Computed values

| formula | symmetry | system | functional | remark | result | lab value |
|---|---|---|---|---|---|---|
| SrCaZr2N2S2F2 | No. 25 | - | DFT-r2SCAN | - | density 4.27 g/cm³; energy above competing phases 28 meV/atom; cohesive energy 5.98 eV/atom | - |
| CaBi2SnO8 | No. 2 | - | DFT-r2SCAN | - | net magnetic moment 0.0 μB per atom | - |
| RhVTe2 | P21/m | (110) surface | r²SCAN+rVV10 | perhaps lowered by a distortion | surface energy 0.8 J/m² | - |
| Zr3Re3Si2B | P-62m | (10-11) surface | DFT-r2SCAN | - | surface energy 2.6 J/m² | - |
| Na3AcBi2Se6 | No. 12 | - | r²SCAN+rVV10 | - | density 5.96 g/cm³; energy above competing phases 1 meV/atom; cohesive energy 3.62 eV/atom | - |
| BaWF8 | P21/c | - | DFT-r2SCAN | - | volume 15 Å³ per atom | - |
| MgHg2Se3 | No. 44 | - | r²SCAN+rVV10 | - | formation energy -0.6 eV per atom | - |
| MoFeGe | No. 216 | (100) face, spin-paired calculation | r²SCAN+rVV10 | - | work function 4.1 eV | - |
| AgNiSbXeF11 | No. 15 | - | a study of an altermagnet's splitting in HSE06 (with r²SCAN's k-mesh correction) | from a coarse k-mesh | mean altermagnetic splitting in HSE06 0.047 eV | - |
| Ni7O8 | No. 225 | double counting: following, bands: r2scan, kelvin: 600 | r²SCAN+DMFT at 600 K, paramagnetic | - | paramagnet's largest lasting local moment along one axis by DMFT 1.87 μB; largest instantaneous local moment along one axis by DMFT 1.91 μB | - |
| Co7TaO12 | No. 146 | - | r²SCAN+U | - | formation energy -1.5 eV per atom | - |
| Ca2Mg2OF6 | Fd-3m | - | DFT-r2SCAN | - | net magnetic moment 0.0 μB per atom | - |
| LaBiFe2O6 | No. 146 | - | DFT-HSE06 | - | calculated least direct gap 3.44 eV; density 7.53 g/cm³; energy above competing phases 27 meV/atom | LaBiFe2O6 (orthorhombic perovskite, Pnma): band gap = 2.17 eV (ceramic, UV-Vis-NIR diffuse reflectance) |
| Cu2MgO4 | No. 13 | spin-paired calculation | DFT-r2SCAN | - | formation energy -1.2 eV per atom | - |
| Mn3Te2Cl4 | No. 58 | - | HSE06+D3 | - | net magnetic moment 0.0 μB per atom | - |
| SrSc2SiO6 | No. 62 | - | DFT-r2SCAN | - | volume 12 Å³ per atom | - |
| ordered W0.5Mo0.5Fe | No. 160 | - | DFT-r2SCAN | - | bulk modulus 211 GPa | - |
| RuWO4 | No. 4 | - | DFT-r2SCAN | - | net magnetic moment 0.0 μB per atom | - |
| AuGeNbO5 | No. 29 | - | r²SCAN+rVV10 | - | density 8.09 g/cm³; energy above competing phases 84 meV/atom; cohesive energy 5.54 eV/atom | - |
| MoMnIr6 | No. 187 | - | r²SCAN+rVV10 | - | largest atomic moment 3.48 μB; magnetisation 0.00 T; size of the spin polarisation at Fermi level 0.00 %; lead of parallel spins over the best other order -103 meV per magnetic atom | - |
| CuScCr4S8 | F-43m | - | DFT-HSE06 | - | calculated band gap 2.1 eV | - |
| AuGeP | No. 9 | - | DFT-HSE06 | - | calculated band gap 0.8 eV | - |
| MnHfN2 | No. 156 | - | DFT-r2SCAN | - | calculated band gap 1.2 eV | - |
| Ti2MoFe6 | P-62m | - | DFT-r2SCAN | - | net magnetic moment 1.4 μB per atom | - |